Calculated properties

GGA-PBEsol gives Hf2ZrTiO8 (Cmm2) (+2.4% biaxial strain in the (001) plane) (remark: without LO-TO splitting) a top zone-centre optical mode of 744 cm-1. SevenNet-l3i5 (machine-learned potential) predicts that Pt₂Pd₃ (I4/mmm) has a lowest optical phonon frequency at Γ (imaginary shown as negative) of 63.47 cm-1. WC predicts that HfTi₂Pt₄Sb₄ (I-42m) (remark: doubtful: it includes the strain energy of another functional's geometry) has a ΔE_f of -0.70 eV per atom. PET-OMat-S (machine-learned potential) predicts that CaLaS₂ (R-3m) has a lowest optical phonon frequency at Γ (imaginary shown as negative) of 135.1 cm-1. HSE gives CuNb₃O₈ (C2/c) a theoretical smallest valence-to-conduction band gap at the same k-point of 1.984 eV. When CuNb3O8 (P21/c) is measured, the smallest direct gap is 1.45 eV (powder, optical absorption edge). EV93 predicts that Li₃H₂At (I4/mmm) has an average electronic part of the relative permittivity of 4.605, a zero-frequency electronic refractive index (directional average) of 2.146 and a birefringence (n_e − n_o) of 0.001. GGA-PBEsol gives Mg₂GeSiP₄ (I-4) (lattice parameters set to Mg₂SnSiP₄ values) (remark: without LO-TO splitting) a top zone-centre optical mode of 428 cm-1. LDA predicts that NaAgAl₂S₂Te₂ (C2) (remark: doubtful) has a hole conductivity effective mass (directional harmonic mean) of 0.402 m₀. PET-OMAD-S (machine-learned potential) predicts that AgZr₂Al (P4/mmm) has a V/N of 18.8 Å³/atom. r²SCAN predicts that Ti4CuAg (Cmmm) has a density of states within about 0.2 eV of the Fermi energy of 0.477 states/eV per atom. LDA predicts that PtAg₂CuAl₄ (P3m1) has a ΔE_f of -0.36 eV per atom. EV93 predicts that KVCl₆ (F-43m) (remark: doubtful) has a hole conductivity effective mass (directional harmonic mean) of 2.120 m₀.